| Formula | Symmetry | System | Functional | Remark | Result | lab value |
|---|---|---|---|---|---|---|
| Zn2Pt2LaBa | P-3m1 | - | PBEsol | - | lowest zone-centre optic mode frequency (negative when imaginary) 57.62 cm⁻¹ | - |
| GaAlCuS3Br | Cm | +4.5% shear strain between [001] and [010] | r2SCAN | - | theoretical minimum direct band gap 1.504 eV | - |
| famatinite (Cu3SbS4) | - | -2% uniaxial strain along [100] | PBEsol | - | average volume per atom 18.9 Å³ per atom | unstrained Cu3SbS4 (I-42m): volume 19.49 Å³/atom (diffraction) |
| NOClF4 | I4cm | at 3 GPa | r²SCAN+D3(BJ) | - | lowest zone-centre optic mode frequency (negative when imaginary) 70.64 cm⁻¹ | - |
| InAsS | P2_1/m | - | PBEsol | - | enthalpy of formation -0.34 eV atom⁻¹ | - |
| hexagonal WSi2 | - | -0.5% uniaxial strain along [1-100] | r2SCAN | - | cell parameter a 4.563 Å; c 6.619 Å; calculated density 9.991 g/cc; nearest-neighbor distance averaged over all atoms 2.564 Å; distance from silicon to the closest atom in its first coordination shell 2.556 Å; maximum distance from Si to its first-shell neighbors 2.667 Å | unstrained WSi2 (CrSi2 type (C40), P6222): density 10.12 g/cm³ (X-ray density); unstrained WSi2 (CrSi2 type, hexagonal, P6222): a = 4.614, c = 6.414 Å (300 K) |
| Ca3AsBrCl2 | P4/mmm | - | rVV10 | - | conduction-band effective mass 0.40 m_0 | - |
| AlAgScLi | F-43m | - | r2SCAN | - | enthalpy of formation -0.37 eV atom⁻¹ | - |
| InTl2ScCl6 | R3 | - | PBEsol | - | conduction-band effective mass 1.30 m_0 | - |
| ZnNiY2Si2 | Pmm2 | at 7.5 GPa | r2SCAN | - | lowest zone-centre optic mode frequency (negative when imaginary) 122.8 cm⁻¹ | - |
| AgCuAl | P-3m1 | - | r²SCAN-L | - | average volume per atom 14.6 Å³ per atom | - |
| ScIn2N3 | P-3m1 | -1% biaxial strain in the (0001) plane | PBE0 | - | theoretical band gap 2.95 eV | - |
| Zr4Si4SeS3 | I4mm | - | PET-OMAD-S (machine-learned potential) | - | average volume per atom 16.9 Å³ per atom | - |
| Zn2CdMg3Se6 | P3m1 | - | PBEsol | - | average volume per atom 25.2 Å³ per atom | - |
| V3Se2 | I4/mmm | - | optB88-vdW | doubtful: it includes the strain energy of another functional's geometry | enthalpy of formation -0.52 eV atom⁻¹ | - |
| Ti2PdAg | Fm-3m | - | HSE06 | - | magnetic moment 0.77 μ_B/atom | - |
| CuNi2 | P-3m1 | - | PBEsol | - | density of states N(E) averaged over approximately EF ± 0.4 eV 1.292 states/eV per atom; spin polarization ratio near the Fermi energy -44.54 %; maximum spin magnetic moment on a single atom 0.442 μB | - |
| NbRh | P4/mmm | - | r2SCAN | - | cell parameter a 2.852 Å; c 3.845 Å; calculated density 10.40 g/cc; nearest-neighbor distance averaged over all atoms 2.786 Å | a = 2.842, c = 3.809 Å (diffraction) |
| AlCuRhTi | F-43m | - | PBEsol | - | K0 179 GPa | - |
| SnGe7C4 | P3m1 | +0.5% uniaxial strain along [11-20] | PBEsol | - | average volume per atom 15.9 Å³ per atom | - |
| Sr2BaAs2 | P-3m1 | - | HSE06 | doubtful: two programs disagree under PBEsol | average volume per atom 36.5 Å³ per atom | - |
| VB2F8 | C2/m | - | r²SCAN+D3(BJ) | - | cell parameter a 9.455 Å; unit cell dimension b 5.873 Å; c 4.796 Å; calculated density 2.861 g/cc; nearest-neighbor distance averaged over all atoms 1.455 Å; β (conventional cell) 101.8 degrees | - |
| Mo6WCo | C2/m | - | r²SCAN+rVV10 | not the ground state | density of states N(E) averaged over approximately EF ± 0.4 eV 0.637 states/eV per atom; spin polarization ratio near the Fermi energy -0.16 %; maximum spin magnetic moment on a single atom 1.890 μB | - |
| Ga2MgO4 | Cmcm | - | r2SCAN | - | conduction-band effective mass 0.28 m_0 | - |
| GaAuCa4 | P4/mmm | - | SG4 | - | average volume per atom 29.1 Å³ per atom | - |
| CrNb6 | C2/m | +0.5% uniaxial strain along [100] | PBEsol | without LO-TO splitting | maximum zone-center phonon frequency (no LO-TO splitting) 235 cm⁻¹ | - |
| Zn3Au2 | P-3m1 | - | r²SCAN+SOC | - | density of states N(E) averaged over approximately EF ± 0.2 eV 0.295 states/eV per atom | - |
| SiGe | Pmma | at 2 GPa | N12-SX | - | theoretical minimum direct band gap 1.264 eV | - |
| Ga2SbS4 | I4/m | +0.8% biaxial strain in the (001) plane | mBEEF | - | E(ε) − E(0) 0.417 meV atom⁻¹; average in-plane stress (tensile positive) 0.427 GPa | - |
| ZnCu2Br4 | I-42m | - | BLYP | - | average volume per atom 29.0 Å³ per atom | - |
| Y2K2Se3S | Cm | - | r2SCAN | - | εs 11.4 | - |
| HgCd3S3Te | Cm | - | SOGGA11 | doubtful | harmonic mean of the directional hole effective masses 0.390 m_0 | - |